crystal	space group	system	experimental value	method	E_form [eV per atom]
pyrochlore Ir2Y2O7	-	-	-	r²SCAN	-2.30
V2LuO6	P-1	-	-	r²SCAN+U	-2.87
TmMn4Si2	P42/mnm	-	-	r²SCAN	-0.48
ZnCuAgGeTe4	I-4	-	-	r²SCAN	-0.21
AlAgS2	P3m1	-	-	r²SCAN	-0.84
spinel CoNi2O4	Fd-3m	-	-	r²SCAN	-1.23
Ga3Nb5	I4/mcm	no spin	Ga3Nb5 (I4/mcm): formation enthalpy = -212 kJ/mol (give or take 0.018, by direct synthesis calorimetry)	r²SCAN	-0.40
AgPdMg2	P4/mmm	-	-	r²SCAN	-0.47